{"compound": "B3 In4 P7", "space_group": "Imm2, no. 44", "method": "DFT (r2SCAN)", "lattice constant a [Å]": 3.666, "lattice constant b [Å]": 25.67, "lattice constant c [Å]": 5.560, "density [g/cm³]": 4.497, "mean distance to the nearest neighbour [Å]": 2.171, "shortest distance from P to its first shell of neighbours [Å]": 1.989}
{"compound": "4H-zinc(II) sulfide", "space_group": "P63mc, no. 186", "system": "-3% [1-100] uniaxial strain", "method": "hybrid DFT (HSE06)", "lattice constant a [Å]": 3.760, "lattice constant c [Å]": 12.58, "density [g/cm³]": 4.120, "mean distance to the nearest neighbour [Å]": 2.327, "shortest distance from Zn to its first shell of neighbours [Å]": 2.327, "longest distance from Zn to its first shell of neighbours [Å]": 2.345, "experimental value": "unstrained ZnS (4H, P63mc): a = 3.82, c = 12.48 Å; unstrained ZnS (phase not stated): density 4.04 g/cm³"}
{"compound": "MgLa2CoC", "space_group": "P4/mmm", "system": "at 8 GPa", "method": "DFT (r2SCAN)", "lattice constant a [Å]": 5.285, "lattice constant c [Å]": 3.586, "density [g/cm³]": 6.185, "mean distance to the nearest neighbour [Å]": 2.413, "shortest distance from Mg to its first shell of neighbours [Å]": 3.193, "longest distance from Mg to its first shell of neighbours [Å]": 4.145}
{"compound": "Mn7Pd9", "space_group": "I4/mmm", "method": "DFT (r2SCAN)", "remark": "not the ground state", "lattice constant a [Å]": 8.364, "lattice constant c [Å]": 6.880, "density [g/cm³]": 9.261, "mean distance to the nearest neighbour [Å]": 2.655, "shortest distance from Pd to its first shell of neighbours [Å]": 2.627, "longest distance from Pd to its first shell of neighbours [Å]": 3.214}
{"compound": "ZrSnPt2Se8", "space_group": "P1", "method": "r2SCAN+rVV10", "lattice constant a [Å]": 7.108, "lattice constant b [Å]": 7.115, "lattice constant c [Å]": 13.22, "density [g/cm³]": 7.109, "mean distance to the nearest neighbour [Å]": 2.556, "shortest distance from Zr to its first shell of neighbours [Å]": 2.598}
{"compound": "Cu2 Ga2 O5 Se2 Sr3", "space_group": "I4/mmm, no. 139", "method": "DFT (r2SCAN)", "lattice constant a [Å]": 3.918, "lattice constant c [Å]": 27.38, "density [g/cm³]": 6.062, "mean distance to the nearest neighbour [Å]": 2.237, "shortest distance from Se to its first shell of neighbours [Å]": 2.492, "longest distance from Se to its first shell of neighbours [Å]": 2.492}
{"compound": "Cs1 Te4 Tl1 Y2", "space_group": "P-6m2, no. 187", "system": "(0001) plane strained biaxially by +1.2%", "method": "hybrid DFT (HSE06)", "lattice constant a [Å]": 4.532, "lattice constant c [Å]": 16.96, "density [g/cm³]": 5.644, "mean distance to the nearest neighbour [Å]": 3.250, "shortest distance from Tl to its first shell of neighbours [Å]": 3.519, "longest distance from Tl to its first shell of neighbours [Å]": 3.519}
{"compound": "Cd2 Se3 Te1 Zn2", "space_group": "C2, no. 5", "method": "hybrid DFT (HSE06)", "lattice constant a [Å]": 13.35, "lattice constant b [Å]": 6.044, "lattice constant c [Å]": 6.051, "density [g/cm³]": 5.473, "mean distance to the nearest neighbour [Å]": 2.545, "β of the conventional cell [°]": 116.5}
{"compound": "Co5 Ir1 Ti6", "space_group": "Immm, no. 71", "system": "+1% [010] uniaxial strain", "method": "DFT (PBEsol)", "lattice constant a [Å]": 4.191, "lattice constant b [Å]": 5.994, "lattice constant c [Å]": 12.55, "density [g/cm³]": 8.150, "mean distance to the nearest neighbour [Å]": 2.550, "shortest distance from Ir to its first shell of neighbours [Å]": 2.604}
{"compound": "C26H18Se2", "space_group": "P-1, no. 2", "method": "HSE06+D3", "lattice constant a [Å]": 9.881, "lattice constant b [Å]": 10.52, "lattice constant c [Å]": 11.35, "density [g/cm³]": 1.640, "mean distance to the nearest neighbour [Å]": 1.172, "shortest distance from H to its first shell of neighbours [Å]": 1.081, "experimental value": "a = 10.598, b = 11.575, c = 9.947 Å (single crystal, 292.2 K, single-crystal X-ray diffraction, on the paper's own axes)"}
{"compound": "Li3ClI2", "space_group": "Imm2", "method": "DFT (PBEsol)", "lattice constant a [Å]": 4.309, "lattice constant b [Å]": 13.00, "lattice constant c [Å]": 5.954, "density [g/cm³]": 3.087, "mean distance to the nearest neighbour [Å]": 2.504}
{"compound": "Co3RuAg6Cu6", "space_group": "Pm", "system": "+1% uniaxial strain along [100]", "method": "DFT (PBEsol)", "lattice constant a [Å]": 4.684, "lattice constant b [Å]": 2.646, "lattice constant c [Å]": 17.47, "density [g/cm³]": 10.06, "mean distance to the nearest neighbour [Å]": 2.593, "shortest distance from Ag to its first shell of neighbours [Å]": 2.646}
{"compound": "Ag4 Mg5 Tl1", "space_group": "P4/mmm, no. 123", "system": "(001) plane strained biaxially by +1.5%", "method": "DFT (r2SCAN)", "lattice constant a [Å]": 3.340, "lattice constant c [Å]": 17.49, "density [g/cm³]": 6.447, "mean distance to the nearest neighbour [Å]": 2.906, "shortest distance from Mg to its first shell of neighbours [Å]": 2.867, "longest distance from Mg to its first shell of neighbours [Å]": 3.340}
{"compound": "Mg3 Rh4 Ti1", "space_group": "P4/mmm, no. 123", "system": "+2.4% [001] uniaxial strain", "method": "DFT (r2SCAN)", "lattice constant a [Å]": 4.305, "lattice constant c [Å]": 6.357, "density [g/cm³]": 7.505, "mean distance to the nearest neighbour [Å]": 2.660, "shortest distance from Mg to its first shell of neighbours [Å]": 2.644, "longest distance from Mg to its first shell of neighbours [Å]": 2.708}
{"compound": "Ba1 In3 Mg1", "space_group": "I-4m2, no. 119", "method": "DFT (r2SCAN)", "lattice constant a [Å]": 4.835, "lattice constant c [Å]": 12.60, "density [g/cm³]": 5.707, "mean distance to the nearest neighbour [Å]": 3.076, "shortest distance from In to its first shell of neighbours [Å]": 2.873, "longest distance from In to its first shell of neighbours [Å]": 2.963}
{"compound": "Cr1 Se4 Te2 W2", "space_group": "P3m1, no. 156", "system": "at a pressure of 4 GPa", "method": "r2SCAN+rVV10", "lattice constant a [Å]": 3.305, "lattice constant c [Å]": 19.78, "density [g/cm³]": 8.795, "mean distance to the nearest neighbour [Å]": 2.543, "shortest distance from W to its first shell of neighbours [Å]": 2.527, "longest distance from W to its first shell of neighbours [Å]": 2.529}
{"compound": "Pb4Cd2Se3Te3", "space_group": "Cm", "method": "hybrid DFT (HSE06)", "lattice constant a [Å]": 14.47, "lattice constant b [Å]": 4.392, "lattice constant c [Å]": 12.36, "density [g/cm³]": 7.805, "mean distance to the nearest neighbour [Å]": 2.993, "β of the conventional cell [°]": 115.0}
{"compound": "Hf1 Ta2 W8", "space_group": "C2/m, no. 12", "method": "DFT (r2SCAN)", "lattice constant a [Å]": 16.43, "lattice constant b [Å]": 3.194, "lattice constant c [Å]": 7.210, "density [g/cm³]": 18.32, "mean distance to the nearest neighbour [Å]": 2.744, "β of the conventional cell [°]": 105.4}
{"compound": "Ag7 Ga2", "space_group": "P-3m1, no. 164", "system": "+2% [0001] uniaxial strain", "method": "DFT (r2SCAN)", "lattice constant a [Å]": 4.549, "lattice constant c [Å]": 8.635, "density [g/cm³]": 9.600, "mean distance to the nearest neighbour [Å]": 2.753, "shortest distance from Ag to its first shell of neighbours [Å]": 2.700, "longest distance from Ag to its first shell of neighbours [Å]": 3.428}
{"compound": "Co1 Ni2 Ru1", "space_group": "Imm2, no. 44", "method": "DFT (PBEsol)", "lattice constant a [Å]": 2.516, "lattice constant b [Å]": 8.171, "lattice constant c [Å]": 4.381, "density [g/cm³]": 10.23, "mean distance to the nearest neighbour [Å]": 2.496}
{"compound": "Co3 Fe3 Ni5 Pd1", "space_group": "Pmm2, no. 25", "method": "DFT (PBEsol)", "lattice constant a [Å]": 3.532, "lattice constant b [Å]": 3.567, "lattice constant c [Å]": 10.54, "density [g/cm³]": 9.304, "mean distance to the nearest neighbour [Å]": 2.465, "shortest distance from Co to its first shell of neighbours [Å]": 2.447}
{"compound": "Ge3 S1 Se2", "space_group": "Amm2, no. 38", "method": "r2SCAN+rVV10", "lattice constant a [Å]": 3.720, "lattice constant b [Å]": 9.021, "lattice constant c [Å]": 8.239, "density [g/cm³]": 4.900, "mean distance to the nearest neighbour [Å]": 2.495, "shortest distance from Se to its first shell of neighbours [Å]": 2.504}
{"compound": "Ge1 Mg2 O6 Si1", "space_group": "P1, no. 1", "system": "-1.5% [001] uniaxial strain", "method": "DFT (r2SCAN)", "lattice constant a [Å]": 2.884, "lattice constant b [Å]": 5.751, "lattice constant c [Å]": 6.735, "density [g/cm³]": 3.803, "mean distance to the nearest neighbour [Å]": 1.769, "shortest distance from Mg to its first shell of neighbours [Å]": 1.823}
{"compound": "In2 O6 Sr3", "space_group": "I4/mmm, no. 139", "system": "(001) plane strained biaxially by -0.75%", "method": "DFT (r2SCAN)", "lattice constant a [Å]": 4.095, "lattice constant c [Å]": 20.55, "density [g/cm³]": 5.672, "mean distance to the nearest neighbour [Å]": 2.184, "shortest distance from O to its first shell of neighbours [Å]": 2.075, "longest distance from O to its first shell of neighbours [Å]": 2.090}